| crystal | symmetry | system | method | remark | result | experimental value |
|---|---|---|---|---|---|---|
| manganese palladium arsenide MnPd<sub>5</sub>As | P4/mmm, #123 | spin-parallel state | SCAN+rVV10 | - | volume 15.2 Å³ per atom | - |
| C<sub>12</sub>H<sub>6</sub>Se<sub>6</sub> | C2/c, #15 | 4 GPa | r²SCAN+D4 | - | volume 12.5 Å³ per atom | C12H6Se6 (C2/c) at ambient pressure: volume = 16.01 Å³/atom (295 K, diffraction) |
| C4H7I2NS2 | Cc | +1.6% uniaxial strain along [010] | DSH+SOC | - | calculated band gap 4.07 eV | - |
| Au<sub>2</sub>SiSe<sub>3</sub> | Cmc2<sub>1</sub>, #36 | - | DFT (PBEsol) | - | formation energy -0.14 eV per atom | - |
| PtZn | Pmmn | on the lattice of PtAg | DFT (PBEsol) | - | density of states within about 0.4 eV of the Fermi level 0.415 states/eV per atom; shear modulus (Hill average) 29.55 GPa; Young's modulus (Hill average) 81.22 GPa; Poisson's ratio (Hill average) 0.374; longitudinal speed of sound in a polycrystal 3.271 km/s; transverse speed of sound in a polycrystal 1.467 km/s | - |
| Y<sub>5</sub>BSe<sub>4</sub> | I4/m, #87 | - | hybrid DFT (HSE06) | doubtful: it includes the strain energy of another functional's geometry | formation energy -1.76 eV per atom | - |
| lithium strontium ruthenium oxide LiSr<sub>2</sub>RuO<sub>6</sub> | I4/m, #87 | - | hybrid DFT (HSE06) | - | density of states within about 0.2 eV of the Fermi level 0.240 states/eV per atom; spin polarisation near the Fermi level 100 %; largest spin moment on one atom 0.639 μB | - |
| CdCu<sub>2</sub>SiS<sub>4</sub> | Ama2, #40 | - | DFT (r2SCAN) | - | volume 20.0 Å³ per atom | CdCu2SiS4 (Pmn21): volume = 19.24 Å³/atom (diffraction) |
| Ni<sub>7</sub>CoSi<sub>2</sub>Ge<sub>2</sub> | Pm, #6 | - | PET-OMat-S (machine-learned potential) | - | bulk modulus 183 GPa | - |
| BaMg<sub>2</sub>Au<sub>2</sub> intermetallic | I4/mmm, #139 | - | PET-OMAD-S (machine-learned potential) | - | shear modulus (Hill average) 17.77 GPa; Young's modulus (Hill average) 47.53 GPa; elastic constant C11 65.49 GPa; elastic constant C12 38.74 GPa; elastic constant C13 38.71 GPa; elastic constant C33 76.76 GPa | - |
| In<sub>4</sub>BSb<sub>5</sub> | R-3m, #166 | - | DFT (r2SCAN) | - | density of states within about 0.2 eV of the Fermi level 0.510 states/eV per atom | - |
| Al<sub>2</sub>Ga<sub>4</sub>As<sub>3</sub>Sb<sub>3</sub> | P3m1, #156 | biaxially strained by +1.5% in the (0001) plane | N12-SX | - | calculated smallest direct gap 0.310 eV | - |